Sr5Ta4O15 (P-3m1): calculated and measured properties

Lattice constant c: calculated: DFT-HSE06 11.56 Å | expt.: 11.42 Å (Ba5Ta4O15 type); 11.475 Å (powder XRD)
Band gap: calculated: DFT (LDA) 3.00 eV; DD-r²SCANH with spin-orbit coupling 5.31 eV; M08-HX 7.32 eV; DFT-HSE06 4.48 eV; GW (G₀W₀@r²SCAN) 5.15 eV; DD-RSH-CAM with spin-orbit coupling 5.55 eV; DFT-r2SCAN 3.56 eV; GAM 3.21 eV; DFT-PBEsol 2.93 eV; r²SCAN0 5.52 eV; r²SCANh 4.39 eV; r²SCAN+rVV10 3.51 eV; LAK 3.78 eV | expt.: 4.75 eV (powder); 4.51 eV (powder, optical absorption)
Lattice constant a: calculated: DFT-HSE06 5.662 Å | expt.: 5.646 Å (powder XRD); 5.67 Å (Ba5Ta4O15 type)